Computed values

Q: What does r2SCAN give for RbCrS2 [R3m] (-1% biaxial strain in the (10-10) plane)?
A: The volume is 21 Å3/atom.

Q: What does PET-MAD-S 1.6 (machine-learned potential) give for epsilon-Au$_3$In (-3% uniaxial strain along [001], other dimensions held) (remark: without LO-TO splitting)?
A: The maximum zone-center phonon frequency (no LO-TO splitting) is 149 cm-1.

Task: estimate the PET-OMat-S (machine-learned potential) result for CdHgZn$_2$Se$_4$ [Cm, no. 8].
Answer: bulk modulus 48 GPa

Q: What does PBEsol give for Cr3FeAl4 [P4/mmm] (remark: not the ground state)?
A: The volume is 13 Å3/atom.

Task: estimate the r2SCAN+D3(BJ) result for HgGaF4 [P-1].
Answer: volumetric mass density 6.784 g cm⁻³, average nearest-neighbor distance 1.931 angstrom, lattice constant a 3.822 angstrom, b-axis lattice constant 6.128 angstrom, length of lattice vector c 8.004 angstrom and mean distance between the F site and its first-shell neighbors 1.993 angstrom

In experiments on BiFeO3 (perovskite), the saturation moment per atom is 0.01 μB (in a saturating field, 5 K, weak ferromagnetism of canted antiferromagnet, epitaxial film, SQUID magnetometry).
Q: What does revTPSS give for BiFeO$_3$ [R$\bar{3}$c, no. 167]?
A: The magnetic moment per atom is 0.8 μB/atom.

Q: What does HSE06 give for WMo$_2$Pt [P4$_2$/mmc, no. 131] (on the lattice of TiMo2Pt)?
A: The electronic density of states near the Fermi level (within about 0.2 eV) is 0.702 states/eV per atom.

Task: estimate the HSE06 result for Li$_2$YScSe$_4$ [P2/m, no. 10].
Answer: calculated VBM–CBM gap 2.2 eV

Task: estimate the SevenNet-0+D3(BJ) (machine-learned potential) result for Sc4S3O4 [Amm2].
Answer: heat of formation -2.9 eV/atom

Task: estimate the HSE03 result for FeCo2Ga [Fm-3m] (+2.4% biaxial strain in the (001) plane, other dimensions held).
Answer: wavenumber of the lowest-lying optical phonon at the Brillouin zone centre (negative if imaginary) 190.9 cm-1

Task: estimate the BLYP result for FeAuF$_6$ [R$\bar{3}$, no. 148] (-0.8% biaxial strain in the (10-10) plane).
Answer: calculated VBM–CBM gap 0.4 eV

In the lab, Sr2GaNbO6 (I4/m) shows a band gap of 3.8 eV (powder, diffuse reflectance).
Task: estimate the PBEsol result for Sr2GaNbO6 [I4/m].
Answer: calculated VBM–CBM gap 3.5 eV

Q: What does rVV10 give for TiZrTaSe$_6$ [P3m1, no. 156] (+1.5% biaxial strain in the (0001) plane, other dimensions held)?
A: The wavenumber of the lowest-lying optical phonon at the Brillouin zone centre (negative if imaginary) is 19.89 cm-1.

Task: estimate the HSE06 result for Mg$_2$Cd$_3$S$_4$Se [Imm2, no. 44] (+0.75% biaxial strain in the (001) plane).
Answer: calculated VBM–CBM gap 2.7 eV

Q: What does PBEsol give for Ti$_3$IrCuIn$_3$ [P$\bar{6}$, no. 174]?
A: The volume is 17 Å3/atom.

Q: What does LDA give for Ag$_2$CdGeTe$_2$Se$_2$ [C2, no. 5] (-0.75% biaxial strain in the (100) plane)?
A: The volume is 28 Å3/atom.

Task: estimate the PET-MAD-S 1.6 (machine-learned potential) result for Y$_3$ZnAl$_2$ [P4/mmm, no. 123].
Answer: bulk modulus 62 GPa

Task: estimate the r2SCAN result for Li5CuO4 [C2/m] (-1% biaxial strain in the (100) plane).
Answer: calculated E$_g$ (direct) 1.641 eV

Q: What does PBEsol give for ZrPtPdMg [F$\bar{4}$3m, no. 216]?
A: The heat of formation is -0.8 eV/atom.

Q: What does MS0 give for Hf$_3$Si$_5$ [P$\bar{6}$2m, no. 189]?
A: The heat of formation is -0.2 eV/atom.

Task: estimate the r2SCAN result for In$_4$N$_2$PAs [Pm, no. 6] (+4.5% shear strain between [010] and [001]).
Answer: average nearest-neighbor distance 2.276 angstrom, smallest first-neighbour distance of indium 2.166 angstrom and longest In bond length in the first coordination shell 2.574 angstrom

Task: estimate the vdW-DF2 result for W$_2$O$_2$I$_5$Br$_3$ [P1, no. 1].
Answer: heat of formation -1.1 eV/atom

Experimentally, Ba2BiSbO6 (R-3) at ambient pressure has a volume of 15.66 Å³/atom (diffraction).
Q: What does LDA give for Ba2BiSbO6 [R-3] (at 2 GPa)?
A: The volume is 15 Å3/atom.

Task: estimate the r2SCAN+rVV10+SOC result for ZrPtS$_3$Te [P3m1, no. 156].
Answer: calculated VBM–CBM gap 0.2 eV

Task: estimate the PBEsol result for Cs$_3$H$_2$F [Immm, no. 71] (+1.5% biaxial strain in the (001) plane) (remark: without LO-TO splitting).
Answer: maximum zone-center phonon frequency (no LO-TO splitting) 608 cm-1

Task: estimate the HSE06 result for Ta$_3$Nb$_3$Pt$_2$ [R32, no. 155] (remark: doubtful: it includes the strain energy of another functional's geometry).
Answer: heat of formation -0.5 eV/atom

Task: estimate the PET-MAD-S 1.6 (machine-learned potential) result for Rb$_2$MgHgF$_6$ [Fm$\bar{3}$m, no. 225] (remark: without LO-TO splitting).
Answer: maximum zone-center phonon frequency (no LO-TO splitting) 496 cm-1

Task: estimate the evGW0@PBEsol result for Ga$_7$NAs$_6$ [R3, no. 146] (on the lattice of Al7NAs6).
Answer: calculated VBM–CBM gap 1.1 eV

Task: estimate the HSE12s result for MoB$_3$ [R$\bar{3}$m, no. 166] (+2.4% biaxial strain in the (0001) plane).
Answer: calculated VBM–CBM gap 0.0 eV

Task: estimate the PET-MAD-S 1.6 (machine-learned potential) result for In$_2$AlGaSe$_4$ [P1, no. 1] (-1.6% biaxial strain in the (001) plane).
Answer: energy difference ΔE with respect to the unstrained lattice 2.378 meV atom⁻¹ and ⟨σ$_∥$⟩ (tension positive) -0.875 GPa

Task: estimate the PET-OMat-S+D3(BJ) (machine-learned potential) result for Sn$_3$Si$_2$Ge [Imm2, no. 44] (-1.5% biaxial strain in the (001) plane).
Answer: wavenumber of the lowest-lying optical phonon at the Brillouin zone centre (negative if imaginary) 55.93 cm-1

Task: estimate the r2SCAN result for Ga2TeS5 [P1].
Answer: total (electronic + ionic) dielectric constant 13